Computed values

When Si5GeN8 [Pm] (-1.2% uniaxial strain along [010]) is calculated with GFN1-xTB (tight binding), the directionally averaged hole effective mass (harmonic mean) is 1.867 m_e, the ΔE vs. the undeformed cell is 1.657 meV atom⁻¹ and the uniaxial stress (+ tensile, − compressive) is -3.840 GPa. When B2NP [P-6m2] (at 3 GPa) is calculated with PBE+D3(BJ), the volumetric strain is -7.439 %. We ran DFT-PBEsol on zinc silicon nitride [R3m] and found that its directionally averaged hole effective mass (harmonic mean) is 0.533 m_e. We ran DFT-PBE on cubic calcium fluoride (+1% biaxial strain in the (111) plane, other dimensions held) and found that its directionally averaged hole effective mass (harmonic mean) is 1.884 m_e, its ΔE vs. the undeformed cell is 1.543 meV atom⁻¹ and its average in-plane normal stress (+ tensile, − compressive) is 1.619 GPa. When In4P2AsSb [C2] is calculated with PET-OMat-S (machine-learned potential), the enthalpy of formation is -0.2 eV/atom. When chalcopyrite magnesium silicon nitride (-0.75% uniaxial strain along [110]) is calculated with DFT-PBE, the a is 4.604 angstrom, the c-axis length is 8.130 angstrom, the theoretical density is 3.100 g/cm^3, the mean NN distance is 1.846 angstrom, the shortest N–X distance (X in the first shell) is 1.761 angstrom and the largest N–ligand distance in the first coordination shell is 1.763 angstrom. As measured, unstrained MgSiN2 (Pna21) has a density of 3140 kg/m³ (ceramic, 300 K). We ran DFT-r2SCAN on TiTaNbC3 [Pm] and found that its volume is 11 A^3/atom. We ran DFT-r2SCAN on ZrWC2 [Pmm2] and found that its theoretical density is 10.44 g/cm^3, its mean NN distance is 2.223 angstrom, its a is 2.870 angstrom, its unit cell dimension b is 3.072 angstrom, its c-axis length is 5.394 angstrom and its avg. NN distance at the Zr site (6 neighbors) is 2.373 angstrom. When Co3Pd [Imm2] (-2.4% biaxial strain in the (010) plane) is calculated with DFT-PBEsol, the largest Pd–ligand distance in the first coordination shell is 2.562 angstrom and the perpendicular strain ε⊥ along the (010) normal is 1.498 %. When W3Mo5N8 [C2/m] (+1% uniaxial strain along [001]) is calculated with DFT-r2SCAN, the largest W–ligand distance in the first coordination shell is 2.205 angstrom and the average Poisson strain is -0.231 %. When K3TaNb2O9 [Cm] is calculated with PBE0@PBE, the theoretical electronic band gap is 4.5 eV. When calcium selenate [F-43m] is calculated with revPBE+D3(BJ), the effective mass of electrons is 0.42 m_e. We ran PET-OMAD-S (machine-learned potential) on CsAg4Se3 [P4/mmm] and found that its bulk modulus B is 34 GPa. When tetragonal dimanganese antimonide (+3% uniaxial strain along [001], other dimensions held) is calculated with DFT-PBE, the mean NN distance is 2.698 angstrom, the shortest Sb–X distance (X in the first shell) is 2.765 angstrom and the largest Sb–ligand distance in the first coordination shell is 2.849 angstrom. We ran GW (G0W0@PBE) on SrMg2P2 [P-3m1] (on the lattice of SrMg2As2) and found that its theoretical electronic band gap is 2.4 eV. We ran AM05 on manganese phosphorus trisulfide [C2/m] and found that its largest atomic spin magnetic moment is 4.205 Bohr magnetons. As measured, MnPS3 (C2/m) has an ordered moment of 4.43 μB (for Mn, by neutron diffraction).